Computed values

Compound; Space group; Case; Method; Volume [Å³/atom]; measured
PbWS4; I41/a, tetragonal; -; PBE; 26.9; -
InAlO3; P63/mmc, hexagonal; under an applied pressure of 1.5 GPa; LDA; 10.6; -
ZrTi2N3; I4/mmm, tetragonal; -; PBE; 10.6; -
CuSbS2O8; Pm; -1.6% biaxial strain in the (001) plane; PBEsol; 12.6; -
Ni3Sn; Fm-3m; -; PBEsol; 12.5; volume = 13.37 Å³/atom (diffraction)
ZnGaAlO4; Imma, orthorhombic; biaxial ε_∥ = +1.5%, (100) plane; LDA; 9.9; -
Sn2CGe; P3m1, trigonal; -; PET-OMAD-S (machine-learned potential); 21.6; -
B27 TiSi; -; biaxial ε_∥ = +3.6%, (001) plane; PET-OMat-S (machine-learned potential); 15.8; -
PbTiO3; R3m, rhombohedral; -; PBEsol; 12.3; PbTiO3 (P4mm): volume = 12.63 Å³/atom (diffraction)
Mo2SSe2Te; P3m1, trigonal; biaxial ε_∥ = +1%, (0001) plane; rev-vdW-DF2; 21.2; -
PtCu6; R-3m, rhombohedral; under an applied pressure of 2.5 GPa; GFN1-xTB (tight binding); 14.1; -
cubic Mg2Sn; -; -; MACE-MPA-0 (machine-learned potential); 25.9; volume = 25.80 Å³/atom (diffraction)